[PET-OMat-S (machine-learned potential)] CaPb2Hf3O9 (#65), 4.5 GPa: atomic volume = 13.8 A^3/atom
[DFT-r2SCAN] LuTe (#194): atomic volume = 27.4 A^3/atom [observed: LuTe (Fm-3m): volume 26.48 Å³/atom (diffraction)]
[PET-OMAD-S (machine-learned potential)] Cu6In2BiSb (#187): atomic volume = 17.6 A^3/atom
[DFT-HSE06] CoGaAl2 (Cmcm), -3% biaxial strain in the (010) plane: atomic volume = 13.3 A^3/atom
[DFT-r2SCAN] Hf2Zr2CrN5 (Immm), spins alternating (001) planes: atomic volume = 11.4 A^3/atom
[DFT-r2SCAN] VB3 (R-3m), +1.6% uniaxial strain along [1-100]: atomic volume = 7.9 A^3/atom
[HSE06+D3(BJ)] CTe2 (Ibam), at 6 GPa: atomic volume = 20.2 A^3/atom
[rSCAN] Ag2Cd3Sn (#12): atomic volume = 20.7 A^3/atom
[DFT-PBEsol] Ba2Au6SiGe (P4mm): atomic volume = 22.4 A^3/atom
[DFT-PBEsol] Ba2ZnSeO6 (#225): atomic volume = 12.6 A^3/atom
[DFT-r2SCAN] SrMg3PbN4 (P1), Cm order with 36% unlike pairs: atomic volume = 14.6 A^3/atom
[SOGGA] Ag4In3 (#139), 20 GPa: atomic volume = 16.4 A^3/atom
[DFT-r2SCAN] Hf3Sn (#221): atomic volume = 21.5 A^3/atom
[BEEF-vdW] IrSeBr (#59), 1 GPa: atomic volume = 24.7 A^3/atom
[DFT-PBEsol] HFeOSe (#6), -2% (010) biaxial strain: atomic volume = 12.3 A^3/atom
[rVV10] Kr (#194) (remark: doubtful: two programs disagree under rVV10): atomic volume = 42.5 A^3/atom